- ordered Zr0.125Ti0.875N (P2/m, monoclinic): MACE-MPA-0 (machine-learned potential) lowest optical phonon at the zone centre (negative if imaginary) 130.6 cm⁻¹
- NbPI (P-6m2, hexagonal), (0001) biaxial strain, ε∥ = +1.5%, ε⊥ = 0: PBE+D3(BJ) mean distance to the nearest neighbour 2.660 Å, shortest distance from Nb to its first shell of neighbours 2.489 Å, longest distance from Nb to its first shell of neighbours 2.831 Å
- Nb2ZrBa3O9 (P4/mmm, tetragonal), lattice fixed to that of Ba3ZrTi2O9: DFT (PBEsol) mean distance to the nearest neighbour 2.188 Å, mean distance from the Nb site to its 6 nearest neighbours 2.022 Å
- AuCoFe2 (P4/mmm, tetragonal), under biaxial strain of -4.5% in the (110) plane: DFT (PBEsol) density of states within about 0.2 eV of the Fermi level 0.887 states/eV per atom, mean Fermi velocity 2.918 10⁵ m/s, spin polarisation near the Fermi level -62.32 %, largest spin moment on one atom 2.612 μB
- PtSnS4, ultrathin sheet: SCAN mean electron mass 0.53 m_e
- Sn4Ni3Co3TeS3 (Cm, monoclinic): DFT (PBE) computed band gap 0.0 eV
- ordered MgBr1.5I0.5 (P3m1, trigonal), under uniaxial strain of +1.5% in the [11-20] direction: HSE06@PBE computed band gap 3.9 eV
- NiCo2V3Si3 (P3m1, trigonal), under uniaxial strain of +1.6% in the [1-100] direction: DFT (PBE) mean transverse strain -0.428 %
- Ti3GaO6 (R3): DFT (PBEsol) volume 10 Å³/atom
- Fe5Ni3 (Cmmm): DFT-LDA (remark: doubtful) lattice constant a 4.813 Å, lattice constant b 13.96 Å, lattice constant c 2.404 Å, density 9.359 g/cm³, mean distance to the nearest neighbour 2.389 Å, shortest distance from Fe to its first shell of neighbours 2.375 Å
- ordered In0.5Ga0.5N (P-4m2, tetragonal), under biaxial strain of -3% in the (001) plane: SevenNet-0 (machine-learned potential) (remark: without LO-TO splitting) top optical phonon 615 cm-1
- MoTiSi4 (Amm2, orthorhombic), under biaxial strain of +1% in the (001) plane: DFT (PBE) density of states within about 0.2 eV of the Fermi level 0.649 states/eV per atom, energy relative to the unstrained cell 2.233 meV/atom, mean in-plane stress, positive in tension 2.029 GPa
- GaAlScN3 (C2/c, monoclinic): optB88-vdW computed smallest direct gap 2.273 eV
- Ti2GeO (Cmmm, orthorhombic): DFT (PBE) energy of formation -1.2 eV/atom
- Co2Ge (Pnma, orthorhombic), under biaxial strain of +2% in the (010) plane: DFT (PBEsol) density of states within about 0.4 eV of the Fermi level 1.089 states/eV per atom, spin polarisation near the Fermi level -21.64 %, largest spin moment on one atom 0.575 μB, mean in-plane stress, positive in tension 5.860 GPa
- ordered Ge0.5Si0.5O2 (P-3m1, trigonal): DFT (PBEsol) energy of formation -2.1 eV/atom
- ordered GeSe0.5Te0.5 (R-3m, rhombohedral): SevenNet-l3i5 (machine-learned potential) energy of formation -0.1 eV/atom
- KScSn2O6 (Amm2): PBE0 computed smallest direct gap 4.616 eV
- Bi2Ga3Au3 (Pmm2, orthorhombic): PET-OMAD-S (machine-learned potential) (remark: without LO-TO splitting) top optical phonon 213 cm-1
- ordered Ta0.5Nb0.5N (P3m1, trigonal), at p = 5 GPa: DFT-LDA density of states within about 0.4 eV of the Fermi level 0.308 states/eV per atom
- Al5InP6 (Cm, monoclinic): r2SCAN meta-GGA volume 21 Å³/atom
- Ta2O5 (Pmmn, orthorhombic): r2SCAN meta-GGA bulk modulus 216 GPa
- ordered Zr0.5Ti0.5O2 (P-4m2, tetragonal): HSE06 hybrid DFT computed band gap 4.0 eV; vs expt.: Zr0.5Ti0.5O2 (alloy, Pbcn): band gap 3.65 eV (diffuse reflectance at room temperature)
- Al3SbAs2 (P3m1, trigonal), under biaxial strain of -1.5% in the (0001) plane: DFT (PBE) strain normal to the (0001) plane 0.754 %
- GaFe3 (Fm-3m, cubic), lattice fixed to that of Fe3Si: RPBE density of states within about 0.2 eV of the Fermi level 0.701 states/eV per atom, mean Fermi velocity 2.853 10⁵ m/s, spin polarisation near the Fermi level -38.33 %, largest spin moment on one atom 2.380 μB; vs expt.: unstrained GaFe3 (Fm-3m): ordered moment 1.7 μB (for Fe)
- Ti2PbBaO6 (Pmm2, orthorhombic), under biaxial strain of +0.8% in the (010) plane: DFT (PBEsol) volume 13 Å³/atom
- ordered W0.5Mo0.5S0.5Te1.5 (P3m1, trigonal): rev-vdW-DF2 hole mass (harmonic mean over directions) 1.099 m_e
- HfGeSi2O8 (I-4m2, tetragonal), under biaxial strain of -1% in the (001) plane: DFT (PBEsol) mean electron mass 0.37 m_e
- Co3SeSn2Te (R3m, rhombohedral), under biaxial strain of -4.5% in the (10-10) plane: DFT (PBEsol) density of states within about 0.2 eV of the Fermi level 0.630 states/eV per atom, spin polarisation near the Fermi level 7.89 %, largest spin moment on one atom 0.218 μB, energy relative to the unstrained cell 48.10 meV/atom, mean in-plane stress, positive in tension -10.96 GPa
- Zn2NiLi (Fm-3m, cubic): MACE-MPA-0 (machine-learned potential) volume 13 Å³/atom
- ordered MgSn0.5Si0.5O3 (R3, rhombohedral), under biaxial strain of -1.5% in the (0001) plane: rigid-ion Morse (force field) energy relative to the unstrained cell 6.313 meV/atom, mean in-plane stress, positive in tension -6.668 GPa
- SnSe2, ultrathin sheet: RPBE computed smallest direct gap 1.155 eV